CsNaCdS₂ (space group I4̄m2, no. 119) by r2SCAN meta-GGA → ΔHf -1.16 eV per atom
SbAsS₃ (space group Pnma, no. 62) by r2SCAN+rVV10 → ΔHf -0.21 eV per atom
BaZnP₂O₇ (barium zinc pyrophosphate) (space group P1̄, no. 2) by r2SCAN0 → ΔHf -2.71 eV per atom
SrYScTe₄ (space group Pnma, no. 62) by r2SCAN+rVV10 → ΔHf -1.70 eV per atom
Ta₂Co (space group I4/mcm, no. 140) by r2SCAN meta-GGA → ΔHf -0.18 eV per atom
Ti₃Tc₂Sn (space group P3̄m1, no. 164) by r2SCAN meta-GGA → ΔHf -0.53 eV per atom
HfZr₂Sn₄Sb₂ (space group C2, no. 5) by r2SCAN meta-GGA → ΔHf -0.43 eV per atom
Er₂Ni₂Al (space group Immm, no. 71) by r2SCAN meta-GGA → ΔHf -0.58 eV per atom
Ca₃BN₃ (space group P4/mmm, no. 123) by r2SCAN meta-GGA → ΔHf -1.28 eV per atom
Cs₂PtH₆ (space group Fm3̄m, no. 225) by r2SCAN meta-GGA → ΔHf -0.48 eV per atom
Zr₃Co₂Zn (space group P4/mmm, no. 123) by r2SCAN meta-GGA → ΔHf -0.31 eV per atom
Ag2HgGeSe2S2 (space group C2) by r2SCAN+rVV10 → ΔHf -0.25 eV per atom
Zr₂CuSb₃ (space group P4̄m2, no. 115) by r2SCAN meta-GGA → ΔHf -0.53 eV per atom
Nb3Rh (space group Pm-3n) by r2SCAN meta-GGA → ΔHf -0.32 eV per atom
Zr₂Ni₂Be₁₅ (space group R3̄m, no. 166) by r2SCAN meta-GGA → ΔHf -0.31 eV per atom
Nb₃Mn₃C (space group I4₁md, no. 109) by r2SCAN meta-GGA → ΔHf -0.27 eV per atom
Co₃Ga₂Ge (space group Cmmm, no. 65) by r2SCAN meta-GGA → ΔHf -0.10 eV per atom
quadruple perovskite LaCu₃Ru₄O₁₂ by r2SCAN meta-GGA → ΔHf -1.39 eV per atom
MnCu₈ (space group I4/mmm, no. 139) by r2SCAN meta-GGA → ΔHf 0.00 eV per atom
NaCaAsO₄ (space group Cmcm, no. 63) by r2SCAN meta-GGA → ΔHf -2.28 eV per atom
CuRuO₄ (space group Pnc2, no. 30) by HSE06 hybrid DFT → ΔHf -0.59 eV per atom
Y2Rh2Au (space group Cmmm) by r2SCAN meta-GGA → ΔHf -0.80 eV per atom
Co₂Si (dicobalt silicide) (space group Pnma, no. 62) by r2SCAN meta-GGA → ΔHf -0.32 eV per atom; vs experiment: formation enthalpy -123 kJ/mol (powder, 298 K, Knudsen effusion mass spectrometry)
ScRh₃B₂ (space group P6/mmm, no. 191) by r2SCAN meta-GGA → ΔHf -0.71 eV per atom
PdPt₃ (space group I4/mmm, no. 139) by r2SCAN meta-GGA → ΔHf -0.03 eV per atom
BiTh₂N₂ (space group I4/mmm, no. 139) by r2SCAN meta-GGA → ΔHf -1.73 eV per atom
zinc-blende cadmium sulphide by HSE06 hybrid DFT → ΔHf -0.77 eV per atom; vs experiment: formation enthalpy -148 kJ/mol (give or take 0.022, at 298 K, by oxide melt solution calorimetry)
KCr₃O₈ (space group C2/m, no. 12) by HSE06 hybrid DFT → ΔHf -1.76 eV per atom
Rb₂SnTe₄ (space group P2₁/c, no. 14) by HSEsol → ΔHf -0.66 eV per atom
ScWO₄ (space group Cmmm, no. 65) by r2SCAN+U → ΔHf -2.92 eV per atom
Fe₃GeSi₂ (space group P6/mmm, no. 191) by r2SCAN meta-GGA → ΔHf -0.11 eV per atom
Mg₂AsF (space group Pmmn, no. 59) by r2SCAN meta-GGA → ΔHf -1.79 eV per atom